Q: What does PBE+D3(BJ) give for Mo3S8Sn [Imm2]?
A: The volume is 19 A^3/atom.

Task: estimate the MACE-MPA-0+D3(BJ) (machine-learned potential) result for Ag2Cs2GeO6Si [C2].
Answer: volume 18 A^3/atom

Experimentally, unstrained CrSb (P63/mmc) has a volume of 19.88 Å³/atom (diffraction).
Q: What does PET-OMat-S (machine-learned potential) give for NiAs-type chromium antimonide ((10-10) biaxial strain, ε = +1.2%)?
A: The volume is 21 A^3/atom.

Task: estimate the MACE-MPA-0 (machine-learned potential) result for Co2RuSi6 [P-3m1].
Answer: volume 14 A^3/atom

Task: estimate the GFN1-xTB (tight binding) result for B2NP [Cmm2] (under 4.5 GPa pressure).
Answer: volume 11 A^3/atom

Experimentally, Al (Fm-3m) has a volume of 16.60 Å³/atom (diffraction).
Task: estimate the DFT-PBEsol result for Al (aluminum).
Answer: volume 16 A^3/atom

Task: estimate the DFT-PBEsol result for Cr3MoO12 [P4mm].
Answer: volume 14 A^3/atom

Q: What does SevenNet-l3i5+D3(BJ) (machine-learned potential) give for HfLaNO2 [I212121]?
A: The volume is 14 A^3/atom.